First-principles data

PBEsol run on silica (SiO2) (space group C2, no. 5) finished: calculated direct band gap = 5.763 eV [measured: SiO2 (P42/mnm): optical gap 8.75 eV (single crystal, 290 K, optical absorption threshold)]
B3LYP run on LaTi2TaO8 (space group I-4m2) finished: calculated direct band gap = 4.349 eV